cubic PtZrGe [F-43m], (110) surface, film 10.8 angstroms in thickness by HSE06@PBE -> calculated lowest direct band-gap energy E_dir 0.553 eV
Bi2O2Se [I4/mmm], (101) surface, 11.1 Å film by PBE0@PBE -> calculated lowest direct band-gap energy E_dir 2.833 eV
rhombohedral Sb2S3 [R-3m] by HSEsol -> calculated lowest direct band-gap energy E_dir 0.691 eV; vs experimental value: Sb2S3 (Pnma): smallest direct gap = 1.72 eV (single crystal, direct, optical absorption)
tetradymite-type Sb2SeTe2 [R-3m], sheet, 1 layer by PW91 -> calculated lowest direct band-gap energy E_dir 0.953 eV; vs experimental value: bulk Sb2SeTe2 (R-3m): band gap = 0.34 eV (296 K, optical transmission)
wurtzite GaSb [P63mc] by PBE+D3(BJ) (remark: doubtful: the gap is so narrow that the bands may be crossed or inverted) -> calculated lowest direct band-gap energy E_dir 0.130 eV; vs experimental value: GaSb (P63mc): band gap = 0.84 eV (nanostructure, monochromated valence EELS onset)
tetragonal ScPO4 [I-4], (100) surface, film 11.4 angstroms in thickness by PBE0 -> calculated lowest direct band-gap energy E_dir 5.160 eV
monoclinic SnTiHf2S8 [P2/m], freestanding sheet, 1 ML by PBE+D3(BJ) -> calculated lowest direct band-gap energy E_dir 0.668 eV
monoclinic SnHf2S6 [C2/m], freestanding sheet, 2L by r²SCAN+rVV10 -> calculated lowest direct band-gap energy E_dir 1.865 eV
orthorhombic AlGa2AsSb2 [Imm2], (100) surface, film 4.3 angstroms in thickness by HSE06@PBE -> calculated lowest direct band-gap energy E_dir 1.367 eV
monoclinic SnGeSSe [P21/m], freestanding sheet, 2L by PBE0@PBE -> calculated lowest direct band-gap energy E_dir 1.961 eV
monoclinic ordered MoS1.5Se0.5 [Pm], freestanding sheet, 2L by r²SCAN+D3(BJ) -> calculated lowest direct band-gap energy E_dir 1.436 eV
orthorhombic SrBr2 [Pnma] by PBE -> calculated lowest direct band-gap energy E_dir 4.425 eV
rhombohedral Sb2STe2 [R3m] by HSE03 -> calculated lowest direct band-gap energy E_dir 0.564 eV
cubic CaCl2 [Fm-3m], (110) surface, film 9.4 angstroms in thickness by r2SCAN -> calculated lowest direct band-gap energy E_dir 5.301 eV; vs experimental value: bulk CaCl2 (Pnnm): band gap = 10.5 eV (single crystal, XPS and quantum yield)
SnSi2 [I41/amd], (100) surface, 6.1 Å film, hydrogen-capped by HSEsol -> calculated lowest direct band-gap energy E_dir 1.522 eV
ZrNCl [R-3m], sheet, 1 layer by HSE06 -> calculated lowest direct band-gap energy E_dir 3.215 eV; vs experimental value: bulk ZrNCl (R-3m): smallest direct gap = 3.4 eV (at an unstated temperature, by optical absorption)